Computed values

Formula  Symmetry  System  Theory  Remark  Result  lab value
BaMnAs  P4/nmm, No. 129  P = 4.5 GPa  PBEsol  -  magnetization M 0.63 μB per atom  -
Pb4SSeTe2  Fmmm  -  PET-OMAD-S (machine-learned potential)  -  transverse acoustic velocity vT in polycrystalline form 1.636 km/s; elastic-constant Debye temperature TD 174.5 K  -
Pd2Pt6Zr  Imm2, No. 44  -  LDA  -  near-Fermi-level density of states (DOS, window half-width ≈ 0.2 eV) 0.908 states/eV per atom  -
CuAgCdSiSe2Te2  Ama2, No. 40  -  PBEsol  -  E_form -0.20 eV atom⁻¹  -
MoReSe4  P-6m2  -  PBEsol+SOC  -  near-Fermi-level density of states (DOS, window half-width ≈ 0.2 eV) 0.550 states/eV per atom  -
Cs5LiSbAs  R3m  -  LAK  -  me* 0.21 m_e  -
L21 TaCo2Al  -  -  BLYP  -  near-Fermi-level density of states (DOS, window half-width ≈ 0.2 eV) 0.381 states/eV per atom; mean carrier speed at the Fermi energy 3.069 10⁵ m/s; electron spin polarization in an energy window around EF 27.29 %; highest spin moment of any atom 0.992 μ_B  ordered moment = 0.75 μB (for Co)
La2Pd4Al3Si  P-4m2  -  PET-MAD-S 1.6 (machine-learned potential)  -  atomic volume 19.3 Å³/atom  -
AgNaIn2Te4  Pmm2, No. 25  -  PBEsol  -  calculated density 5.186 g/cc; avg. NN distance rNN 2.795 Å  -
pseudobrookite MgTi2O5  -  -  PBEsol  -  computed electronic band gap 2.82 eV  band gap = 3.4 eV (pseudobrookite)
LiCu3ZrTe4  P-43m  -  r2SCAN-L  -  me* 1.04 m_e  -
Ta3SBr7  Cm  -1.5% uniaxial strain along [010]  r2SCAN+D3(BJ)  -  R(589 nm) 23.30 %; real part of the complex refractive index at 589 nm 2.863; k (589 nm) 0.086; real part of the complex refractive index at 193 nm 2.555; k (193 nm) 1.166  -
NaCrF6  Fm-3m, No. 225  -  BLYP  doubtful: the average over energy may be far from the value at the Fermi level itself, and can even change the other way  near-Fermi-level density of states (DOS, window half-width ≈ 0.2 eV) 0.982 states/eV per atom  -
WPdSi  Pnma, No. 62  -  MACE-MPA-0 (machine-learned potential)  doubtful: it relaxed to a cell whose proportions differ from the given one's by over 8%; without LO-TO splitting  highest Γ-point phonon frequency 378 cm^-1  -
Hf2PdSi2  C2/m  -  PBEsol  -  near-Fermi-level density of states (DOS, window half-width ≈ 0.2 eV) 0.401 states/eV per atom; isotropic shear modulus μ (Hill approximation) 85.71 GPa; Young's modulus (Voigt–Reuss–Hill average) 220.8 GPa; Hill-averaged Poisson ratio 0.288; longitudinal sound velocity vl (polycrystalline) 5.215 km/s; transverse acoustic velocity vT in polycrystalline form 2.846 km/s  -
Nb3MoN2  P3m1, No. 156  -  r2SCAN+rVV10  -  near-Fermi-level density of states (DOS, window half-width ≈ 0.2 eV) 0.511 states/eV per atom  -
Ti3Mn2Pd  P4/mmm, No. 123  -  r2SCAN  -  computed electronic band gap 0.00 eV  -
CsInBiH  P3m1, No. 156  -  r2SCAN  -  computed electronic band gap 0.30 eV  -
ordered TaTe1.75S0.25  Pm, No. 6  biaxial ε∥ = +3%, (001) plane  r2SCAN+rVV10  -  near-Fermi-level density of states (DOS, window half-width ≈ 0.4 eV) 0.520 states/eV per atom  -
Sr2CoB2O6  C2/m, No. 12  -  vdW-DF  -  magnetization M 0.27 μB per atom  -
Co2PtNi3  P3m1, No. 156  biaxial ε∥ = -2.4%, (0001) plane  PBEsol  doubtful  magnetocrystalline anisotropy per atom (positive favours an easy axis over an easy plane) 0.264 meV atom⁻¹; E_MCA/V (easy axis positive) 3.822 MJ/m³  -
CrFe2Ni5  I4/mmm, No. 139  -  optB86b-vdW  doubtful  near-Fermi-level density of states (DOS, window half-width ≈ 0.2 eV) 0.943 states/eV per atom; electron spin polarization in an energy window around EF -58.93 %; highest spin moment of any atom 2.511 μ_B  -
ordered Sn0.25Ge0.75Te  Pmmm, No. 47  -  PBEsol  without LO-TO splitting  highest Γ-point phonon frequency 137 cm^-1  -
TiFe2In  P4/mmm  spins up-up-down-down  PBEsol  -  atomic volume 13.5 Å³/atom  -
CdTaNO2  P4mm, No. 99  -  SCAN  -  atomic volume 13.2 Å³/atom  -
K2CuC2O6  Fdd2, No. 43  P = 6 GPa  r2SCAN  doubtful: the result may have an error that comes from the set-up or the analysis  harmonic mean of the directional hole effective masses 4.458 m_e  -
MnFe2Pd2Ni7  Pmm2  +3% biaxial strain in the (001) plane, other dimensions held  rMS-RPBEl  -  near-Fermi-level density of states (DOS, window half-width ≈ 0.4 eV) 0.645 states/eV per atom; electron spin polarization in an energy window around EF -49.62 %; highest spin moment of any atom 3.742 μ_B  -
SrZrTi2O7  C2, No. 5  -  rigid-ion Morse (force field)  -  atomic volume 14.9 Å³/atom  -
KO3I  P21/m  -  PBEsol  without LO-TO splitting  highest Γ-point phonon frequency 773 cm^-1  -
cubic GeTe  Fm-3m  at 4 GPa  r2SCAN  -  computed electronic band gap 0.00 eV  GeTe (amorphous) at ambient pressure: optical gap = 0.7 eV (amorphous)
Pt7Mn4  P-1, No. 2  -  PBEsol  not the ground state  computed electronic band gap 0.00 eV  -
K2HfHF5  Amm2  at 4 GPa  HSE06+BSE  -  binding energy of the lowest zero-momentum exciton 1.913 eV; lowest bright exciton energy 5.024 eV; onset of the high-absorption region (α ≥ 10/μm) 4.838 eV; R(589 nm) 6.834 %; real part of the complex refractive index at 589 nm 1.708  -